Computed values

With DFT-PBEsol, we obtain for Cd₂Ge₂Sb₃P (#5) a unit cell dimension a of 13.26 Å, a b lattice parameter of 6.237 Å, a lattice parameter c of 6.140 Å, a density of 5.584 g/cm3, a mean NN distance of 2.515 Å and a conventional-cell β of 116.2 degrees. With DFT-r2SCAN, we obtain for Ag₂PbSnO₄ (#187) (pressure: 9 GPa) a unit cell dimension a of 3.831 Å, a lattice parameter c of 9.738 Å, a density of 8.126 g/cm3, a mean NN distance of 2.119 Å, a shortest bond length from Sn to its first coordination sphere of 1.931 Å and a maximum distance from Sn to its first-shell neighbors of 1.931 Å. As measured, unstrained Mo3Te4 (R-3) has a = 10.179, c = 11.674 Å (293 K, diffraction). Calculations on Chevrel-phase Mo₃Te₄ (ε_[0001] = -1%, uniaxial) with DFT-r2SCAN yield a unit cell dimension a of 10.41 Å, a lattice parameter c of 11.79 Å, a density of 7.180 g/cm3, a mean NN distance of 2.714 Å, a shortest bond length from Te to its first coordination sphere of 2.743 Å and a maximum distance from Te to its first-shell neighbors of 2.891 Å. As measured, In4Se3 (Pnnm) has a = 15.287, b = 12.306, c = 4.08 Å (powder X-ray diffraction, on the paper's own axes). Calculations on In₄Se₃ (tetraindium triselenide) (#58) with DFT-HSE06 yield a unit cell dimension a of 12.47 Å, a b lattice parameter of 15.68 Å, a lattice parameter c of 4.112 Å, a density of 5.750 g/cm3, a mean NN distance of 2.715 Å and a shortest bond length from In to its first coordination sphere of 2.640 Å. Calculations on CdHg₃MgSe₅ (#44) with DFT-r2SCAN yield a unit cell dimension a of 4.351 Å, a b lattice parameter of 4.351 Å, a lattice parameter c of 30.42 Å, a density of 6.538 g/cm3, a mean NN distance of 2.641 Å and a shortest bond length from Cd to its first coordination sphere of 2.657 Å. With DFT-PBEsol, we obtain for LaCuF₆ (#166) a unit cell dimension a of 6.984 Å, a lattice parameter c of 6.727 Å, a density of 5.548 g/cm3 and a mean NN distance of 1.973 Å. Calculations on Ti8Co3Ag (P4/mmm) with DFT-r2SCAN yield a unit cell dimension a of 2.987 Å, a lattice parameter c of 20.31 Å, a density of 6.119 g/cm3 and a mean NN distance of 2.650 Å. Calculations on LaCuTiO₄ (#129) (pressure: 9 GPa) with DFT-r2SCAN yield a unit cell dimension a of 3.713 Å, a lattice parameter c of 12.00 Å, a density of 6.310 g/cm3, a mean NN distance of 1.972 Å and an average distance from the Cu site to the atoms in its nearest-neighbour shell of 1.868 Å. With DFT-r2SCAN, we obtain for Mg₅PdIn₂ (#139) (+0.5% (001) biaxial strain) a unit cell dimension a of 6.238 Å, a lattice parameter c of 8.314 Å, a density of 4.698 g/cm3, a mean NN distance of 3.030 Å, a shortest bond length from Mg to its first coordination sphere of 3.030 Å and a maximum distance from Mg to its first-shell neighbors of 3.119 Å. Experimentally, BaBiO3 (orthorhombic) at ambient pressure has a density of 7.88 g/cm³. Calculations on BaBiO3 (Pm-3m) (at 2 GPa) with DFT-r2SCAN yield a unit cell dimension a of 4.351 Å, a density of 7.947 g/cm3 and a mean NN distance of 2.356 Å. Experimentally, unstrained Ga2Te5 (tetragonal, I4/m) has a density of 5.85 g/cm³ (single crystal, directly measured density). With HSE06+D3, we obtain for Ga₂Te₅ (digallium pentatelluride) (#36) (ε_[100] = -0.8%, uniaxial) a unit cell dimension a of 4.115 Å, a b lattice parameter of 16.21 Å, a lattice parameter c of 13.62 Å, a density of 5.684 g/cm3, a mean NN distance of 2.657 Å and a shortest bond length from Ga to its first coordination sphere of 2.567 Å. With DFT-r2SCAN, we obtain for YRu₃AlSn (#194) (+1.2% (0001) biaxial strain) a unit cell dimension a of 5.649 Å, a lattice parameter c of 8.004 Å, a density of 8.074 g/cm3, a mean NN distance of 2.695 Å, a shortest bond length from Y to its first coordination sphere of 3.262 Å and a maximum distance from Y to its first-shell neighbors of 3.462 Å. With DFT-HSE06, we obtain for GeCu₂O₄ (#15) a unit cell dimension a of 5.567 Å, a lattice parameter c of 9.880 Å, a density of 5.722 g/cm3, a mean NN distance of 1.816 Å, a shortest bond length from Cu to its first coordination sphere of 1.942 Å and a maximum distance from Cu to its first-shell neighbors of 1.942 Å. Calculations on Hg5ZnS2Te4 (P3m1) (-1% uniaxial strain along [1-100]) with DFT-r2SCAN yield a unit cell dimension a of 4.420 Å, a lattice parameter c of 21.83 Å, a density of 7.330 g/cm3, a mean NN distance of 2.643 Å, a shortest bond length from Hg to its first coordination sphere of 2.540 Å and a maximum distance from Hg to its first-shell neighbors of 2.831 Å. Calculations on Fe₅Co₂Ni (#139) (-1% (001) biaxial strain) with DFT-r2SCAN yield a unit cell dimension a of 5.627 Å, a lattice parameter c of 5.752 Å, a density of 8.312 g/cm3, a mean NN distance of 2.455 Å, a shortest bond length from Ni to its first coordination sphere of 2.455 Å and a maximum distance from Ni to its first-shell neighbors of 2.455 Å. With r2SCAN+D3(BJ), we obtain for MoSeTe (P-3m1) a unit cell dimension a of 3.415 Å, a lattice parameter c of 27.15 Å, a density of 7.329 g/cm3 and a mean NN distance of 2.625 Å. With DFT-r2SCAN, we obtain for Zr₂WTi₂C₅ (#166) (0% unlike-species pairs, R3̄m ordering) a unit cell dimension a of 3.171 Å, a lattice parameter c of 38.88 Å, a density of 7.684 g/cm3 and a mean NN distance of 2.219 Å. With DFT-r2SCAN, we obtain for Sc5HfN6 (C2/m) (-0.5% uniaxial strain along [100]) a unit cell dimension a of 5.493 Å, a b lattice parameter of 9.566 Å, a lattice parameter c of 5.521 Å, a density of 5.914 g/cm3, a mean NN distance of 2.230 Å and a shortest bond length from Hf to its first coordination sphere of 2.214 Å. With DFT-PBEsol, we obtain for InSnBi (#107) a unit cell dimension a of 3.582 Å, a lattice parameter c of 12.90 Å, a density of 8.877 g/cm3 and a mean NN distance of 3.285 Å. With DFT-r2SCAN, we obtain for Y₅ScSb₆ (#12) (+0.75% (001) biaxial strain) a unit cell dimension a of 7.601 Å, a b lattice parameter of 13.16 Å, a lattice parameter c of 7.511 Å, a density of 5.728 g/cm3, a mean NN distance of 3.050 Å and a shortest bond length from Sc to its first coordination sphere of 3.019 Å. When V2O5 (beta, monoclinic high-pressure polymorph, P21/m) is measured, a = 7.114 Å (powder, crystal structure data from earlier work, on the paper's own axes). When unstrained V2O5 (orthorhombic, Pmmn) is measured, the density is 3.35 g/cm³. With r2SCAN+D3(BJ), we obtain for beta-vanadium pentoxide (#11) (ε_[010] = +1%, uniaxial) a unit cell dimension a of 6.241 Å, a b lattice parameter of 3.584 Å, a lattice parameter c of 6.992 Å, a density of 3.863 g/cm3, a mean NN distance of 1.702 Å and a shortest bond length from O to its first coordination sphere of 1.575 Å. With DFT-r2SCAN, we obtain for ordered Ag₂Te₀.₅S₂.₅ (#87) (pressure: 5 GPa) a unit cell dimension a of 8.369 Å, a lattice parameter c of 5.228 Å, a density of 6.524 g/cm3, a mean NN distance of 2.587 Å, a shortest bond length from Ag to its first coordination sphere of 2.582 Å and a maximum distance from Ag to its first-shell neighbors of 2.723 Å. Calculations on In₃BiTe₂ (#139) with DFT-r2SCAN yield a unit cell dimension a of 4.425 Å, a lattice parameter c of 18.64 Å, a density of 7.359 g/cm3 and a mean NN distance of 3.061 Å. With DFT-PBEsol, we obtain for Ni5Cu7 (P3m1) (+2.4% biaxial strain in the (0001) plane) a unit cell dimension a of 2.543 Å, a lattice parameter c of 24.12 Å, a density of 9.076 g/cm3, a mean NN distance of 2.473 Å, a shortest bond length from Ni to its first coordination sphere of 2.428 Å and a maximum distance from Ni to its first-shell neighbors of 2.543 Å. Calculations on Cs2TaSBr5 (I4mm) with DFT-HSE06 yield a unit cell dimension a of 7.634 Å, a lattice parameter c of 11.34 Å, a density of 4.413 g/cm3 and a mean NN distance of 2.784 Å. With DFT-r2SCAN, we obtain for MgZr₂Mo (#123) (ε_[001] = +1.5%, uniaxial) a unit cell dimension a of 3.427 Å, a lattice parameter c of 7.071 Å, a density of 6.052 g/cm3, a mean NN distance of 2.937 Å, a shortest bond length from Mo to its first coordination sphere of 2.868 Å and a maximum distance from Mo to its first-shell neighbors of 2.868 Å. With DFT-PBEsol, we obtain for La₂Cu₂S₅ (#84) a unit cell dimension a of 7.683 Å, a lattice parameter c of 6.494 Å, a density of 4.897 g/cm3 and a mean NN distance of 2.473 Å. With r2SCAN+rVV10, we obtain for RhCuF6 (C2/m) (C2/m order with 100% unlike pairs) a unit cell dimension a of 5.002 Å, a b lattice parameter of 8.132 Å, a lattice parameter c of 5.001 Å, a density of 4.791 g/cm3 and a mean NN distance of 1.915 Å. Calculations on Ce₃Co₂Zn₂ (#12) (pressure: 3 GPa) with DFT-r2SCAN yield a unit cell dimension a of 11.18 Å, a b lattice parameter of 3.392 Å, a lattice parameter c of 7.416 Å, a density of 8.217 g/cm3, a mean NN distance of 2.515 Å and a shortest bond length from Ce to its first coordination sphere of 2.434 Å. With DFT-r2SCAN, we obtain for InAl₂ (#164) a unit cell dimension a of 3.009 Å, a lattice parameter c of 7.445 Å, a density of 4.800 g/cm3, a mean NN distance of 2.883 Å, a shortest bond length from In to its first coordination sphere of 3.009 Å and a maximum distance from In to its first-shell neighbors of 3.137 Å. Experiment gives Co3N (hexagonal close-packed) a density of 7.92 g/cm³. Calculations on Co3N (P6322) (no spin) with DFT-r2SCAN yield a unit cell dimension a of 4.460 Å, a lattice parameter c of 4.282 Å, a density of 8.589 g/cm3 and a mean NN distance of 1.854 Å. With DFT-r2SCAN, we obtain for CuAl₆ (#12) a unit cell dimension a of 4.839 Å, a b lattice parameter of 2.802 Å, a lattice parameter c of 15.74 Å, a density of 3.528 g/cm3, a mean NN distance of 2.705 Å and a conventional-cell β of 96.12 degrees.